First-principles data

| crystal | space group | case | observed | theory | remark | result |
|---|---|---|---|---|---|---|
| TiAlO3 | Pnma, no. 62 | (001)-plane biaxial strain: +1.5% | - | DFT-PBEsol | - | density of states within about 0.4 eV of the Fermi level 0.429 states/eV per atom; spin polarisation near the Fermi level 97.43 %; largest spin moment on one atom 0.906 μB; energy relative to the unstrained cell 5.132 meV/atom; mean in-plane stress, positive in tension 6.309 GPa |
| Cs2NaFeF6 | Fm-3m, no. 225 | - | - | TPSS | - | net moment 0.50 μB per atom |
| InSiTe3 | P-31m, no. 162 | (0001) in-plane biaxial strain of +1%, no out-of-plane cell relaxation | - | r2SCAN+D4 | - | calculated smallest direct gap 0.999 eV |
| Ta2Ir5RuGe4 | I4/mmm | - | - | DFT-r2SCAN | - | volume 14.6 Å³ per atom |
| Hf4Ir2Co | R-3m, no. 166 | - | - | PET-OMat-S (machine-learned potential) | - | lowest optical phonon at the zone centre (negative if imaginary) 74.03 cm⁻¹ |
| VMo2Si3C6 | P3m1, no. 156 | [1-100] axis strained uniaxially by +3% | - | DFT-r2SCAN | - | mean transverse strain -0.771 % |
| CuAlBr4 | I-4 | - | CuAlBr4 (P-42c): optical gap = 4.39 eV (powder, diffuse reflectance onset) | optB88-vdW | doubtful: it relaxed to a cell whose proportions differ from the given one's by over 8% | calculated smallest direct gap 2.358 eV |
| MgAl2B6 | P6/mmm | - | - | DFT-HSE06 | - | density of states within about 0.2 eV of the Fermi level 0.076 states/eV per atom |
| Y2NiO4 | I4/mmm | on the lattice of La2NiO4 | - | HISS | - | largest spin moment on one atom 1.695 μB |
| lead iron tantalate | Pmm2, no. 25 | - | - | LAK | not the ground state; doubtful: it includes the strain energy of another functional's geometry | energy of formation -2.21 eV per atom |
| InAlPAs | P3m1 | +1.5% uniaxial strain along [1-100] | - | GFN1-xTB (tight binding) | - | energy relative to the unstrained cell 0.775 meV/atom; uniaxial stress, positive in tension 0.935 GPa |
| Ir8Ge | I4/mmm, no. 139 | - | - | SevenNet-l3i5 (machine-learned potential) | - | shear modulus (Hill average) 97.23 GPa; Young's modulus (Hill average) 266.5 GPa; elastic constant C11 488.5 GPa; elastic constant C12 227.4 GPa; elastic constant C13 302.1 GPa; elastic constant C33 453.0 GPa |
| Cd4AsSe2I | Fmm2, no. 42 | - | - | B1WC | - | calculated band gap 1.18 eV |
| FeAlO4 | P21/c | - | - | DFT-PBEsol | not the ground state | net moment 0.50 μB per atom |
| Sr2MgAl3 | Cm, no. 8 | - | - | DFT-HSE06 | - | calculated band gap 0.00 eV |
| LaAu3Al2 | P6/mmm, no. 191 | - | - | PET-MAD-S 1.6 (machine-learned potential) | - | volume 20.0 Å³ per atom |